We ran r²SCAN on trigonal Ge3N4 [P31c, #159] (biaxially strained by -0.8% in the (0001) plane) and found that its mean atomic volume is 12.3 Å³/atom.

When orthorhombic TiNbO4 [Cmmm, #65] is calculated with GGA-PBE, the mean atomic volume is 11.3 Å³/atom.

We ran PET-OMAD-S (machine-learned potential) on trigonal ordered GaP0.5As0.5 [P3m1, #156] and found that its mean atomic volume is 21.4 Å³/atom.

In experiments on K3Sb (P63/mmc), the volume is 42.02 Å³/atom (diffraction). When hexagonal K3Sb is calculated with CHGNet 0.3.0+D3(BJ) (machine-learned potential), the mean atomic volume is 41.1 Å³/atom.

In the lab, Ni2CuSn (Fm-3m) at ambient pressure shows a volume of 13.05 Å³/atom (diffraction). We ran CHGNet 0.3.0 (machine-learned potential) on orthorhombic Ni2CuSn [Amm2, #38] (6 GPa) and found that its mean atomic volume is 12.8 Å³/atom.

When hexagonal CaHfPt10 [P6/mmm, #191] is calculated with PET-OMat-S (machine-learned potential), the mean atomic volume is 18.1 Å³/atom.

When orthorhombic In2AuSb3 [Imm2, #44] is calculated with PBE+rVV10L, the mean atomic volume is 33.6 Å³/atom.

As measured, unstrained TiZn2 (P63/mmc) has a volume of 15.19 Å³/atom (diffraction). When TiZn2 Laves phase (biaxially strained by -3% in the (0001) plane) is calculated with BLYP, the mean atomic volume is 14.7 Å³/atom.

We ran PBE+D3(BJ) on Au4NF [P-43m] and found that its mean atomic volume is 18.7 Å³/atom.

When TiMoS3Se [P3m1] is calculated with optB88-vdW, the mean atomic volume is 19.7 Å³/atom.

We ran PET-OMat-S (machine-learned potential) on hexagonal Cr6BSnSi [P-6, #174] and found that its mean atomic volume is 12.3 Å³/atom.

We ran PET-MAD-S 1.6 (machine-learned potential) on trigonal GeSnC [P3m1, #156] and found that its mean atomic volume is 21.0 Å³/atom.

We ran SevenNet-0+D3(BJ) (machine-learned potential) on monoclinic Sb4OSe4Te [Cm, #8] (biaxially strained by -1.5% in the (100) plane) and found that its mean atomic volume is 26.4 Å³/atom.

When monoclinic Li4Cd2HfGeS8 [Pm, #6] (0.5 GPa) is calculated with GGA-PBEsol, the mean atomic volume is 21.4 Å³/atom.

In experiments on unstrained ZnO (P63mc), the volume is 11.90 Å³/atom (293 K, diffraction). When B3 ZnO (biaxially strained by -1.5% in the (111) plane) is calculated with LDA, the mean atomic volume is 11.3 Å³/atom.

We ran SevenNet-0 (machine-learned potential) on tetragonal ordered InAs0.4Sb0.6 [I-4m2, #119] and found that its mean atomic volume is 33.7 Å³/atom.

Experiment gives SiS2 (Ibam) a volume of 24.96 Å³/atom (diffraction). We ran PBE+D3(BJ) on orthorhombic SiS2 [Ibam] and found that its mean atomic volume is 23.7 Å³/atom.

When monoclinic ordered In1.5Ga1.5N2As [Cm, #8] is calculated with GGA-PBEsol, the mean atomic volume is 16.7 Å³/atom.

When unstrained CuF2 (P21/c) is measured, the volume is 11.57 Å³/atom (diffraction). We ran GGA-PBEsol on rutile CuF2 [P4_2/mnm, #136] (biaxially strained by +1.2% in the (001) plane) and found that its mean atomic volume is 11.3 Å³/atom.

In the lab, BP (F-43m) shows a volume of 11.77 Å³/atom (diffraction). We ran rVV10 on BP [P63/mmc] and found that its mean atomic volume is 16.6 Å³/atom.

When hexagonal LiAuTe [P6_3/mmc, #194] is calculated with GGA-PBEsol, the mean atomic volume is 22.8 Å³/atom.

Experiment gives unstrained HfB2 (P6/mmm) a volume of 9.90 Å³/atom (diffraction). We ran LDA on AlB2-type HfB2 (-0.8% [0001] uniaxial strain) and found that its mean atomic volume is 9.5 Å³/atom.

We ran GGA-PBEsol on trigonal ordered Sn0.5Si0.5C [P3m1, #156] (-2% [0001] uniaxial strain) and found that its mean atomic volume is 12.9 Å³/atom.

As measured, unstrained CsCuBr3 (C2221) has a volume of 30.98 Å³/atom (diffraction). We ran PET-OMAD-S (machine-learned potential) on orthorhombic CsCuBr3 [C222_1, #20] (biaxially strained by -0.5% in the (010) plane) and found that its mean atomic volume is 29.1 Å³/atom.